Calculated properties

crystal  space group  system  theory  remark  result  expt.
WSiGe  P3$_{2}$12  with the lattice vectors of TaSiGe  DFT-PBEsol  -  lowest optical phonon at the zone centre (negative if imaginary) 106.1 cm⁻¹  -
Sc$_{3}$GaO  Pm$\bar{3}$m  -  DFT-PBEsol  -  bulk modulus 115 GPa  -
HfSeTe  P3m1  +3.6% axial strain in the [11$\bar{2}$0] direction  rVV10  without LO-TO splitting  highest zone-center phonon frequency 194 cm⁻¹  -
Cu$_{2}$In$_{2}$STe$_{3}$  C2  -  MS1  -  volume 27.6 Å³ per atom  -
sphalerite-type CdTe  -  at 2 GPa  DFT (LDA)  -  volume 31.3 Å³ per atom  CdTe (F-43m) at ambient pressure: volume = 34.01 Å³/atom (diffraction)
WSe$_{3}$  Pm$\bar{3}$m  biaxially strained by +2.4% in the (001) plane, cell otherwise fixed  vdW-DF-cx  doubtful  lowest optical phonon at the zone centre (negative if imaginary) -90.17 cm⁻¹  -
rhombohedral Ba2LaRuO6  R-3  +1.5% biaxial strain in the (0001) plane  SevenNet-0 (machine-learned potential)  not the ground state  lowest optical phonon at the zone centre (negative if imaginary) 63.15 cm⁻¹  -
CuSiO$_{3}$  Pmma  -  rVV10  not the ground state  formation energy -1.95 eV per atom  -
ScHfN$_{2}$  P6$_{3}$/mmc  -  MACE-MPA-0 (machine-learned potential)  -  formation energy -1.91 eV per atom  -
CaRhNiSi$_{2}$  I$\bar{4}$m2  -  DFT-r2SCAN  -  lattice constant a 3.986 Å; lattice constant c 9.972 Å; density 5.405 g/cm³; mean distance to the nearest neighbour 2.495 Å; shortest distance from Ni to its first shell of neighbours 2.348 Å; longest distance from Ni to its first shell of neighbours 2.348 Å  -
KLiSnS2  C2/m  at 1 GPa  DFT-r2SCAN  -  lowest optical phonon at the zone centre (negative if imaginary) 31.84 cm⁻¹  -
Li$_{2}$CdSiSeTe$_{3}$  Cm  -  DFT-r2SCAN  -  volume 28.8 Å³ per atom  -
Pb$_{3}$Mg$_{2}$S$_{5}$  R$\bar{3}$m  -  rev-vdW-DF2  doubtful: it includes the strain energy of another functional's geometry  formation energy -1.00 eV per atom  -
infinite-layer LaNiO$_{2}$  -  under biaxial strain of -2.4% in the (001) plane  DFT (LDA)  -  net magnetic moment 0.00 μB per atom  -
AuIn$_{2}$Ga  R3m  -  PET-OMAD-S (machine-learned potential)  -  lowest optical phonon at the zone centre (negative if imaginary) 74.63 cm⁻¹  -
MgHfIrZn  F-43m  on the lattice of MgTiIrZn  MS2  -  computed band gap 0.00 eV  -